formula, space group, case, method, remark, mean atomic volume [Å3/atom], experimental value
ZrAg2BaTe4, Cmm2, under an applied pressure of 4 GPa, PET-OMat-S (machine-learned potential), -, 31, -
orthorhombic indium monosulfide, -, -, PET-MAD-S 1.6 (machine-learned potential), doubtful: it relaxed to a cell whose proportions differ from the given one's by over 8%, 25, volume 23.29 Å³/atom (diffraction)